| Crystal | Space group | System | experimental value | Theory | Result |
|---|---|---|---|---|---|
| Ca2Ir4ZnGe3 | P-4m2 | - | - | DFT-r2SCAN | a-axis lattice constant 4.173 Å; lattice parameter c 10.24 Å; volumetric mass density 10.54 g/cc; average nearest-neighbor distance 2.600 Å |
| orthorhombic C<sub>5</sub>H<sub>6</sub>IN<sub>3</sub>O<sub>2</sub> | P2<sub>1</sub>2<sub>1</sub>2<sub>1</sub> | - | a = 6.702, b = 9.243, c = 13.476 Å (173 K, diffraction, on the paper's own axes) | r2SCAN+D3(BJ) | a-axis lattice constant 6.717 Å; lattice parameter b 8.968 Å; lattice parameter c 13.62 Å; volumetric mass density 2.163 g/cc; average nearest-neighbor distance 1.202 Å; minimum first-shell coordination distance d<sub>min</sub> of O 1.228 Å |
| tetragonal NiTeO | P4/nmm | - | - | DFT-PBEsol | a-axis lattice constant 3.743 Å; volumetric mass density 6.408 g/cc; average nearest-neighbor distance 2.123 Å |
| tetragonal MgCuSTe | P4/mmm | pressure: 4.5 GPa | - | DFT-r2SCAN | a-axis lattice constant 3.677 Å; lattice parameter c 5.561 Å; volumetric mass density 5.468 g/cc; average nearest-neighbor distance 2.600 Å; minimum first-shell coordination distance d<sub>min</sub> of Mg 2.600 Å; longest Mg bond length in the first coordination shell 2.780 Å |
| trigonal RbCoBiCl<sub>6</sub> | P312 | alternating spin-up and spin-down (0001) planes | - | DFT-r2SCAN | a-axis lattice constant 6.730 Å; lattice parameter c 7.215 Å; volumetric mass density 3.321 g/cc; average nearest-neighbor distance 2.572 Å |
| trigonal MoSiGe | P3<sub>2</sub>12 | +1.5% biaxial strain parallel to (11-20) | - | DFT-r2SCAN | a-axis lattice constant 4.739 Å; lattice parameter c 6.780 Å; volumetric mass density 7.516 g/cc; average nearest-neighbor distance 2.629 Å; minimum first-shell coordination distance d<sub>min</sub> of Ge 2.625 Å; longest Ge bond length in the first coordination shell 2.787 Å |
| orthorhombic Zn<sub>3</sub>Hg<sub>2</sub>S<sub>4</sub>Te | Imm2 | -1.6% biaxial strain parallel to (001) | - | DFT-r2SCAN | a-axis lattice constant 3.965 Å; lattice parameter b 4.003 Å; lattice parameter c 29.47 Å; volumetric mass density 6.058 g/cc; average nearest-neighbor distance 2.419 Å; minimum first-shell coordination distance d<sub>min</sub> of Te 2.585 Å |
| orthorhombic In<sub>4</sub>PAsSb<sub>2</sub> | Aem2 | pressure: 1 GPa | - | DFT-r2SCAN | a-axis lattice constant 8.848 Å; lattice parameter b 8.825 Å; lattice parameter c 12.43 Å; volumetric mass density 5.534 g/cc; average nearest-neighbor distance 2.640 Å; minimum first-shell coordination distance d<sub>min</sub> of As 2.626 Å |
| D019 MoCo3 | P63/mmc | -1% uniaxial strain along [1-100] | unstrained MoCo3 (Ni3Sn type, P63/mmc): a = 5.13 Å | DFT-PBEsol | a-axis lattice constant 5.006 Å; lattice parameter c 4.038 Å; volumetric mass density 10.27 g/cc; average nearest-neighbor distance 2.450 Å; minimum first-shell coordination distance d<sub>min</sub> of Mo 2.503 Å; longest Mo bond length in the first coordination shell 2.528 Å |
| tetragonal V<sub>2</sub>Cu<sub>5</sub>Ni | P-4m2 | - | - | DFT-PBEsol | a-axis lattice constant 4.038 Å; lattice parameter c 5.714 Å; volumetric mass density 8.526 g/cc; average nearest-neighbor distance 2.452 Å |
| orthorhombic Gd<sub>3</sub>NbO<sub>7</sub> | C222<sub>1</sub> | - | - | DFT-PBEsol | a-axis lattice constant 7.548 Å; lattice parameter b 10.55 Å; lattice parameter c 7.478 Å; volumetric mass density 7.548 g/cc; average nearest-neighbor distance 2.102 Å; minimum first-shell coordination distance d<sub>min</sub> of Gd 2.232 Å |
| tetragonal V<sub>6</sub>MoFe | P4/mmm | +2.4% biaxial strain parallel to (001) | - | DFT-r2SCAN | a-axis lattice constant 4.280 Å; lattice parameter c 5.851 Å; volumetric mass density 7.086 g/cc; average nearest-neighbor distance 2.581 Å; minimum first-shell coordination distance d<sub>min</sub> of V 2.570 Å; longest V bond length in the first coordination shell 3.027 Å |
| rhombohedral Ca<sub>3</sub>Cu<sub>7</sub>MgZn | R3m | - | - | DFT-r2SCAN | a-axis lattice constant 5.267 Å; lattice parameter c 25.23 Å; volumetric mass density 5.381 g/cc; average nearest-neighbor distance 2.675 Å |
| triclinic C<sub>3</sub>H<sub>5</sub>N<sub>9</sub> | P-1 | +1% biaxial strain parallel to (001) | - | HSE06+D3 | a-axis lattice constant 4.937 Å; lattice parameter b 5.939 Å; lattice parameter c 11.99 Å; volumetric mass density 1.641 g/cc; average nearest-neighbor distance 1.186 Å; minimum first-shell coordination distance d<sub>min</sub> of N 1.017 Å |
| orthorhombic HfTiRh<sub>6</sub>In<sub>4</sub> | Amm2 | -2% biaxial strain parallel to (001) | - | DFT-r2SCAN | a-axis lattice constant 6.667 Å; lattice parameter b 4.295 Å; lattice parameter c 13.45 Å; volumetric mass density 11.24 g/cc; average nearest-neighbor distance 2.694 Å; minimum first-shell coordination distance d<sub>min</sub> of Rh 2.641 Å |
| tetragonal LuTaN<sub>2</sub>O | P4mm | pressure: 10 GPa | - | DFT-HSE06 | a-axis lattice constant 3.903 Å; lattice parameter c 4.126 Å; volumetric mass density 10.57 g/cc; average nearest-neighbor distance 1.992 Å; ⟨d<sub>NN</sub>⟩ (Lu site, 4-fold coordination) 2.262 Å |